WMoN2 (space group P3m1); PBE; cell volume per atom: 11.8 Å3/atom
rutile GeO2 (space group P42/mnm), +1.5% biaxial strain in the (001) plane; PET-OMAD-S (machine-learned potential); cell volume per atom: 9.6 Å3/atom; vs observed: unstrained GeO2 (P42/mnm): volume = 9.26 Å³/atom (diffraction)
Co3Cu2 (space group Immm), -1.6% uniaxial strain along [100]; LDA; cell volume per atom: 10.3 Å3/atom
SnSi3 (space group C2/m); r2SCAN; cell volume per atom: 23.3 Å3/atom
HfZr2Ti3N6 (space group C2/m), biaxial ε_∥ = -0.5%, (001) plane; r2SCAN; cell volume per atom: 10.8 Å3/atom
wurtzite HgTe (space group P63mc); PET-MAD-S 1.6+D3(BJ) (machine-learned potential); cell volume per atom: 34.9 Å3/atom; vs observed: HgTe (F-43m): volume = 33.50 Å³/atom (diffraction)
CoZn3Cr8O16 (space group C222); PBE+U; cell volume per atom: 10.9 Å3/atom
tetragonal KNbO3; MACE-MPA-0 (machine-learned potential); cell volume per atom: 13.7 Å3/atom; vs observed: volume = 12.98 Å³/atom (diffraction)
Li6NbAsO8 (space group P2), ε_[010] = +3%, uniaxial; PBEsol; cell volume per atom: 9.0 Å3/atom
LaCoSb3 (space group C2/m); PBEsol; cell volume per atom: 24.3 Å3/atom
CuZn6O7 (space group R3m); MACE-MPA-0 (machine-learned potential); cell volume per atom: 12.4 Å3/atom
elpasolite Cs2LiYCl6 (space group Fm-3m); optB88-vdW; cell volume per atom: 28.5 Å3/atom; vs observed: volume = 28.82 Å³/atom (diffraction)
TiWTa2 (space group C2/c); EAM (force field); cell volume per atom: 17.3 Å3/atom
HgZn3S2Se2 (space group P3m1); PET-OMAD-S (machine-learned potential); cell volume per atom: 22.2 Å3/atom
TaTi3Si2Ge2 (space group Pmmm); BLYP; cell volume per atom: 16.7 Å3/atom
stishovite (SiO2), P = 5 GPa; PBE; cell volume per atom: 7.9 Å3/atom; vs observed: SiO2 (P42/mnm) at ambient pressure: volume = 7.77 Å³/atom (diffraction)
SnCd2Se2Te (space group P3m1), P = 3 GPa; LDA; cell volume per atom: 23.6 Å3/atom
Sc2AlGa3N6 (space group Cm); PBE; cell volume per atom: 10.7 Å3/atom
Zn2SSe (space group R3m), P = 3 GPa; PBE; cell volume per atom: 20.9 Å3/atom
B2 RhAl (space group Pm-3m), at 5 GPa; PBEsol; cell volume per atom: 13.0 Å3/atom
Ti4Hf2CN (space group P-3m1); PBE; cell volume per atom: 15.2 Å3/atom
orthorhombic SrF2; PBEsol; cell volume per atom: 14.5 Å3/atom; vs observed: SrF2 (Fm-3m): volume = 16.26 Å³/atom (diffraction)
In2Te3 (space group Imm2); PBE+D3(BJ); cell volume per atom: 35.5 Å3/atom; vs observed: In2Te3 (F-43m): volume = 35.18 Å³/atom (diffraction)
NiSbSe4 (space group P2/m), biaxial ε_∥ = +0.75%, (001) plane; revPBE; cell volume per atom: 23.4 Å3/atom
MgZnNF (space group P-6m2), biaxial ε_∥ = -3%, (0001) plane; PBE; cell volume per atom: 11.8 Å3/atom
Y8Co5C12 (space group C2/m); PBE; cell volume per atom: 14.1 Å3/atom
SiGe (space group Cm); PBEsol; cell volume per atom: 23.1 Å3/atom
Fe5Ni3 (space group Im-3m); MACE-MPA-0 (machine-learned potential); cell volume per atom: 11.7 Å3/atom
WMoSTe3 (space group Pmc21), +3% biaxial strain in the (001) plane; rev-vdW-DF2; cell volume per atom: 24.8 Å3/atom
MoSTe (space group R3m), P = 4 GPa; LDA; cell volume per atom: 19.1 Å3/atom
HgZn5SeTe5 (space group P3m1); PBEsol; cell volume per atom: 28.0 Å3/atom
SnMo3S8 (space group Imm2); GFN1-xTB (tight binding) (remark: doubtful: it relaxed to a cell whose proportions differ from the given one's by over 8%); cell volume per atom: 18.1 Å3/atom